Simulation summary

[mBEEF] CoNbP(010) slab (space group Pnma), 7.1 Å thick: workfunction = 4.40 eV
[PBEsol] ZnHgMg2S4 (space group P3m1): Debye temperature from elastic wave velocities = 258.4 K
[TASK] Ni2Co, (001) film, around 12 Å thick, {111} surface in the parent cubic setting, substitutional Pt on the outermost Ni sites: magnetization M = 1.01 μB/atom
[HSE06] trirutile-type Bi2MgO6, Cr atom occupying a Bi lattice site (Cr_Bi), substituted fraction x = 1/8: calculated widest gap in the density of states around EF = 1.215 eV, calculated gap between the highest occupied and lowest unoccupied levels = 1.215 eV, total spin magnetic moment of the cell = 1 μ_B, maximum atom-resolved spin moment = 0.980 μ_B; vs measured: undoped Bi2MgO6 (trirutile, P42/mnm): band gap 1.66 eV (powder, UV-Vis diffuse reflectance)
[LDA] Al2AgSrSi(100) slab (space group Imm2), 6.3 Å thick (remark: doubtful: it includes the strain energy of another functional's geometry): surface energy = 1.20 J/m²
[HSE06] In5Al2P5Sb2 (space group R3m): calculated widest gap in the density of states around EF = 0.204 eV, calculated gap between the highest occupied and lowest unoccupied levels = 0.204 eV
[PBEsol] In2Pt9Mo (space group P4/mmm), neutral Pt vacancy (V_Pt) (site 2 of 4), supercell of 24 atoms: average DOS within approximately ±0.4 eV of the Fermi level = 0.612 states/eV per atom
[HSE06] TaBiO4 (space group P-1), C atom occupying an O lattice site (C_O) (site 2 of 8), 3.12% C substitution: lattice parameter a = 5.612 Å, lattice constant b = 7.817 Å, c = 7.794 Å, mean distance between the dopant and its 2 nearest neighbours = 2.232 Å, relative variation of the volume per atom = 1.404 %
[LDA] AlZn2Cu5(100) slab (space group I4/mmm), 9.3 Å thick (remark: doubtful): average DOS within approximately ±0.2 eV of the Fermi level = 0.273 states/eV per atom
[HSE06] Ta3Ge2(100) slab (space group P4/mbm), 6.8 Å thick (remark: doubtful: it includes the strain energy of another functional's geometry): surface energy = 2.34 J/m²
[r2SCAN] YBiO3 (space group C2/c), Zn substituting for Bi, 1 in 8: total spin magnetic moment of the cell = 1 μ_B, maximum atom-resolved spin moment = 0.299 μ_B
[HSE06] Sn4AsSeS2 (space group P2/m), neutral S vacancy (V_S) (site 1 of 2), 32 atoms per supercell, pure elements as reference (remark: doubtful: it includes the strain energy of another functional's geometry): E_form = 1.03 eV